First-principles data

Ga2AlIn3N6 [P31m, no. 157] | GFN1-xTB (tight binding) | Voigt–Reuss–Hill shear modulus: 36.43 GPa | VRH-averaged elastic modulus E: 95.67 GPa | maximum zone-centre phonon frequency ω_max of the modelled cell: 493.8 cm^-1 | Poisson's ratio ν_H in the Hill approximation: 0.313 | Vickers hardness H_V from an empirical formula: 5.500 GPa | longitudinal wave speed c_L in a polycrystal: 4.928 km s⁻¹
sinoite (disilicon dinitride oxide) | PBE | Voigt–Reuss–Hill shear modulus: 93.96 GPa | VRH-averaged elastic modulus E: 227.5 GPa | Poisson's ratio ν_H in the Hill approximation: 0.211 | longitudinal wave speed c_L in a polycrystal: 9.688 km s⁻¹ | polycrystalline shear wave velocity: 5.864 km s⁻¹ | Debye temperature from elastic wave velocities: 838.8 K; vs experiment: shear modulus = 92 GPa (ceramic, hot-pressed), Young's modulus = 216.5 GPa (polycrystal, 100% dense, ultrasonic pulse-echo overlap and resonance), Poisson's ratio = 0.2 (ceramic, hot-pressed)
W2Ta2C3N [Fmm2, no. 42] | MACE-MPA-0 (machine-learned potential) | Voigt–Reuss–Hill shear modulus: 143.2 GPa | VRH-averaged elastic modulus E: 379.4 GPa | maximum zone-centre phonon frequency ω_max of the modelled cell: 554.2 cm^-1 | formation energy referenced to the Pmm2 phases of TaWN2 and TaWC2: 2.995 meV/atom
Ni3Fe2Mn [P2/m, no. 10] | MEAM (force field) | Voigt–Reuss–Hill shear modulus: 38.63 GPa | VRH-averaged elastic modulus E: 107.8 GPa | Poisson's ratio ν_H in the Hill approximation: 0.395 | longitudinal wave speed c_L in a polycrystal: 5.218 km s⁻¹ | polycrystalline shear wave velocity: 2.171 km s⁻¹ | Debye temperature from elastic wave velocities: 323.3 K
Si3C2Ge [C2, no. 5] | PET-MAD-S 1.6+D3(BJ) (machine-learned potential) | Voigt–Reuss–Hill shear modulus: 115.0 GPa | VRH-averaged elastic modulus E: 276.2 GPa
trirutile magnesium antimonate | SevenNet-l3i5 (machine-learned potential) | Voigt–Reuss–Hill shear modulus: 92.80 GPa | VRH-averaged elastic modulus E: 233.7 GPa | C11: 218.6 GPa | C12: 129.5 GPa | C13: 106.1 GPa | C33: 351.9 GPa
MnV3Al2B4 [Cm] | MACE-MPA-0 (machine-learned potential) | Voigt–Reuss–Hill shear modulus: 145.2 GPa | VRH-averaged elastic modulus E: 361.4 GPa | maximum zone-centre phonon frequency ω_max of the modelled cell: 805.4 cm^-1 | formation energy referenced to the Cmmm phases of Mn2AlB2 and V2AlB2: 15.04 meV/atom | Poisson's ratio ν_H in the Hill approximation: 0.244 | longitudinal wave speed c_L in a polycrystal: 9.182 km s⁻¹
In2ScGaZn2O8 [Pm] | SevenNet-l3i5 (machine-learned potential) | Voigt–Reuss–Hill shear modulus: 52.78 GPa | VRH-averaged elastic modulus E: 141.3 GPa | maximum zone-centre phonon frequency ω_max of the modelled cell: 640.1 cm^-1 | formation energy referenced to the R3m phases of InGaZnO4 and InScZnO4: 0.077 meV/atom
GaAlSb2 [P-4m2, no. 115] | PBE | Voigt–Reuss–Hill shear modulus: 29.35 GPa | VRH-averaged elastic modulus E: 73.21 GPa | Poisson's ratio ν_H in the Hill approximation: 0.247 | longitudinal wave speed c_L in a polycrystal: 4.306 km s⁻¹ | polycrystalline shear wave velocity: 2.496 km s⁻¹ | Debye temperature from elastic wave velocities: 265.5 K
Sn2TiZrBa4O12 [I4/mmm, no. 139] | SevenNet-l3i5 (machine-learned potential) | Voigt–Reuss–Hill shear modulus: 91.62 GPa | VRH-averaged elastic modulus E: 227.7 GPa | maximum zone-centre phonon frequency ω_max of the modelled cell: 730.6 cm^-1 | formation energy referenced to the P4/mmm phases of Ba2TiSnO6 and Ba2ZrSnO6: -2.682 meV/atom | Poisson's ratio ν_H in the Hill approximation: 0.243 | longitudinal wave speed c_L in a polycrystal: 6.475 km s⁻¹
LaGe2NbO8 [I-4m2, no. 119] | SevenNet-0 (machine-learned potential) | Voigt–Reuss–Hill shear modulus: 48.50 GPa | VRH-averaged elastic modulus E: 132.0 GPa | C11: 258.4 GPa | C12: 67.16 GPa | C13: 116.6 GPa | C33: 330.3 GPa
Co3Cu [Pm-3m] | MACE-MPA-0 (machine-learned potential) | Voigt–Reuss–Hill shear modulus: 88.85 GPa | VRH-averaged elastic modulus E: 229.7 GPa | maximum zone-centre phonon frequency ω_max of the modelled cell: 239.9 cm^-1 | ΔE_mix vs. Fm-3m Co and Fm-3m Cu: 124.4 meV/atom | Poisson's ratio ν_H in the Hill approximation: 0.293 | longitudinal wave speed c_L in a polycrystal: 5.828 km s⁻¹
GeLu2TiO6 [R3, no. 146] | MACE-MPA-0 (machine-learned potential) | Voigt–Reuss–Hill shear modulus: 49.24 GPa | VRH-averaged elastic modulus E: 131.7 GPa | C11: 196.4 GPa | C12: 112.2 GPa | C13: 103.7 GPa | C33: 183.7 GPa
Mo3TiCN3 [P3m1, no. 156] | MACE-MPA-0 (machine-learned potential) | Voigt–Reuss–Hill shear modulus: 149.2 GPa | VRH-averaged elastic modulus E: 391.5 GPa | maximum zone-centre phonon frequency ω_max of the modelled cell: 600.5 cm^-1 | formation energy referenced to the P-6m2 phases of TiMo3N4 and TiMo3C4: 32.95 meV/atom
TlCsClI [P4mm, no. 99] | PBE | Voigt–Reuss–Hill shear modulus: 3.78 GPa | VRH-averaged elastic modulus E: 10.03 GPa | C11: 19.22 GPa | C12: 11.80 GPa | C13: 3.59 GPa
ZrHfCl8 [P2, no. 3] | PET-OMat-S+D3(BJ) (machine-learned potential) | Voigt–Reuss–Hill shear modulus: 6.08 GPa | VRH-averaged elastic modulus E: 15.47 GPa | maximum zone-centre phonon frequency ω_max of the modelled cell: 392.7 cm^-1
ilmenite nickel titanium oxide [R-3, no. 148] | CHGNet 0.3.0 (machine-learned potential) | Voigt–Reuss–Hill shear modulus: 55.56 GPa | VRH-averaged elastic modulus E: 148.1 GPa | C11: 245.6 GPa | C12: 132.3 GPa | C13: 101.5 GPa | C33: 185.9 GPa
TiAg2BaS4 [I222, no. 23] | LDA | Voigt–Reuss–Hill shear modulus: 15.58 GPa | VRH-averaged elastic modulus E: 42.47 GPa | Poisson's ratio ν_H in the Hill approximation: 0.363 | longitudinal wave speed c_L in a polycrystal: 3.816 km s⁻¹ | polycrystalline shear wave velocity: 1.767 km s⁻¹ | Debye temperature from elastic wave velocities: 211.4 K
PdPtFe2 [Pmmm, no. 47] | PET-OMat-S (machine-learned potential) | Voigt–Reuss–Hill shear modulus: 124.1 GPa | VRH-averaged elastic modulus E: 188.3 GPa | Poisson's ratio ν_H in the Hill approximation: -0.241 | longitudinal wave speed c_L in a polycrystal: 3.984 km s⁻¹ | polycrystalline shear wave velocity: 3.079 km s⁻¹ | Debye temperature from elastic wave velocities: 415.3 K
Al4As3P [Pm, no. 6] | PET-OMAD-S (machine-learned potential) | Voigt–Reuss–Hill shear modulus: 30.62 GPa | VRH-averaged elastic modulus E: 79.18 GPa | maximum zone-centre phonon frequency ω_max of the modelled cell: 395.9 cm^-1 | formation energy referenced to the R-3m phases of AlP and AlAs: 10.53 meV/atom | Poisson's ratio ν_H in the Hill approximation: 0.293 | Vickers hardness H_V from an empirical formula: 4.623 GPa
InGa2Sb2Bi [P3m1, no. 156] | PET-OMAD-S (machine-learned potential) | Voigt–Reuss–Hill shear modulus: 20.93 GPa | VRH-averaged elastic modulus E: 53.98 GPa | C11: 74.35 GPa | C12: 29.14 GPa | C13: 23.62 GPa | C33: 82.67 GPa
Ge3Si7 [Imm2, no. 44] | GFN1-xTB (tight binding) | Voigt–Reuss–Hill shear modulus: 42.55 GPa | VRH-averaged elastic modulus E: 108.5 GPa
In2HgTe4 [I-42m, no. 121] | WC | Voigt–Reuss–Hill shear modulus: 15.40 GPa | VRH-averaged elastic modulus E: 39.95 GPa | C11: 45.05 GPa | C12: 28.01 GPa | C13: 25.46 GPa | C33: 46.97 GPa; vs experiment: C11 = 43.1 GPa (defect stannite, single crystal, 77 K or room temperature, ultrasonic pulse superposition), C12 = 25.4 GPa (defect stannite, single crystal, ultrasonic pulse superposition), C13 = 21.8 GPa (defect stannite, single crystal, 77 K, ultrasonic), C33 = 44.7 GPa (defect stannite, single crystal, ultrasonic pulse superposition)
TiCeS2 [R-3m, no. 166] | MACE-MPA-0 (machine-learned potential) | Voigt–Reuss–Hill shear modulus: 41.92 GPa | VRH-averaged elastic modulus E: 107.3 GPa | C11: 117.0 GPa | C12: 43.12 GPa | C13: 72.58 GPa | C33: 134.8 GPa
GaAlBiScO6 [R3, no. 146] | MACE-MPA-0 (machine-learned potential) | Voigt–Reuss–Hill shear modulus: 67.56 GPa | VRH-averaged elastic modulus E: 174.5 GPa | C11: 276.8 GPa | C12: 134.0 GPa | C13: 70.04 GPa | C33: 194.8 GPa
Sn5SiGe6 [P31m, no. 157] | PET-MAD-S 1.6 (machine-learned potential) | Voigt–Reuss–Hill shear modulus: 31.60 GPa | VRH-averaged elastic modulus E: 79.26 GPa | maximum zone-centre phonon frequency ω_max of the modelled cell: 357.4 cm^-1 | formation energy referenced to the P63mc phases of SiGe and SnGe: 12.89 meV/atom | Poisson's ratio ν_H in the Hill approximation: 0.254 | Vickers hardness H_V from an empirical formula: 4.772 GPa
NbTaP2 [Imm2, no. 44] | PBEsol | Voigt–Reuss–Hill shear modulus: 119.8 GPa | VRH-averaged elastic modulus E: 302.2 GPa
SrZrO2 [R3m] | MACE-MPA-0 (machine-learned potential) | Voigt–Reuss–Hill shear modulus: 31.58 GPa | VRH-averaged elastic modulus E: 85.47 GPa | C11: 155.5 GPa | C12: 97.94 GPa | C13: 44.73 GPa | C33: 188.7 GPa
PtIrSi2 [P21/m, no. 11] | PET-OMat-S (machine-learned potential) | Voigt–Reuss–Hill shear modulus: 88.14 GPa | VRH-averaged elastic modulus E: 230.1 GPa | Poisson's ratio ν_H in the Hill approximation: 0.305
Al3ZnNi3Fe [P4mm, no. 99] | SevenNet-0 (machine-learned potential) | Voigt–Reuss–Hill shear modulus: 50.07 GPa | VRH-averaged elastic modulus E: 137.1 GPa | C11: 212.6 GPa | C12: 163.3 GPa | C13: 156.1 GPa | C33: 194.7 GPa
silver indium ditelluride chalcopyrite | r²SCAN | Voigt–Reuss–Hill shear modulus: 14.34 GPa | VRH-averaged elastic modulus E: 38.59 GPa | C11: 53.40 GPa | C12: 35.73 GPa | C13: 35.88 GPa | C33: 52.42 GPa
ZrHfGe2O8 [I-4, no. 82] | SevenNet-0 (machine-learned potential) | Voigt–Reuss–Hill shear modulus: 79.61 GPa | VRH-averaged elastic modulus E: 211.8 GPa | maximum zone-centre phonon frequency ω_max of the modelled cell: 725.0 cm^-1 | formation energy referenced to the I41/a phases of HfGeO4 and ZrGeO4: 0.339 meV/atom | Poisson's ratio ν_H in the Hill approximation: 0.331 | longitudinal wave speed c_L in a polycrystal: 6.688 km s⁻¹